Calculated properties

CdSnGeZnSe4 in Pm was studied in MACE-MPA-0 (machine-learned potential) (remark: without LO-TO splitting), where its highest phonon wavenumber at q = 0 (without LO–TO splitting) equals 210 cm-1.

RbAsH2 in Imm2 was studied in LDA (remark: without LO-TO splitting), where its highest phonon wavenumber at q = 0 (without LO–TO splitting) equals 2017 cm-1.

AgCuS in P63/mmc was studied in HSE06 (remark: without LO-TO splitting), where its highest phonon wavenumber at q = 0 (without LO–TO splitting) equals 225 cm-1.

Within MACE-MPA-0 (machine-learned potential), AgCu2 in P6_3/mmc (remark: without LO-TO splitting) is found to have a highest phonon wavenumber at q = 0 (without LO–TO splitting) of 215 cm-1.

Within PET-OMAD-S (machine-learned potential), Ti2TaW5 in C2/m ((001) plane strained biaxially by +4.5%) (remark: without LO-TO splitting) is found to have a highest phonon wavenumber at q = 0 (without LO–TO splitting) of 295 cm-1.

HgGeS in P3m1 was studied in LDA (remark: doubtful: it relaxed to a cell whose proportions differ from the given one's by over 8%; without LO-TO splitting), where its highest phonon wavenumber at q = 0 (without LO–TO splitting) equals 356 cm-1.

Within PET-OMat-S (machine-learned potential), palladium silicide in P4/nmm (remark: without LO-TO splitting) is found to have a highest phonon wavenumber at q = 0 (without LO–TO splitting) of 416 cm-1.

calcium molybdate in P2_1/c was studied in PBEsol (remark: without LO-TO splitting), where its highest phonon wavenumber at q = 0 (without LO–TO splitting) equals 962 cm-1. In experiments on CaMoO4 (I41/a), the highest zone-centre phonon is 877 cm⁻¹ (Raman spectroscopy).

Within r2SCAN, ordered Mg0.5Zn0.5S in I-42d (under 2 GPa pressure) (remark: without LO-TO splitting) is found to have a highest phonon wavenumber at q = 0 (without LO–TO splitting) of 372 cm-1.

cubic diamond (carbon) (+3.38% shear, axes [001] and [110]) was studied in r2SCAN+D3(BJ)-ATM (remark: without LO-TO splitting), where its highest phonon wavenumber at q = 0 (without LO–TO splitting) equals 1374 cm-1. Experiment gives unstrained C (diamond, Fd-3m) a highest zone-centre phonon of 1331 cm⁻¹ (Raman).

Within r2SCAN, ordered In0.2Ga0.8P in R3m (under uniaxial strain of +1% in the [0001] direction) (remark: without LO-TO splitting) is found to have a highest phonon wavenumber at q = 0 (without LO–TO splitting) of 383 cm-1.

YNbGa in P4/nmm was studied in PBEsol (remark: without LO-TO splitting), where its highest phonon wavenumber at q = 0 (without LO–TO splitting) equals 237 cm-1.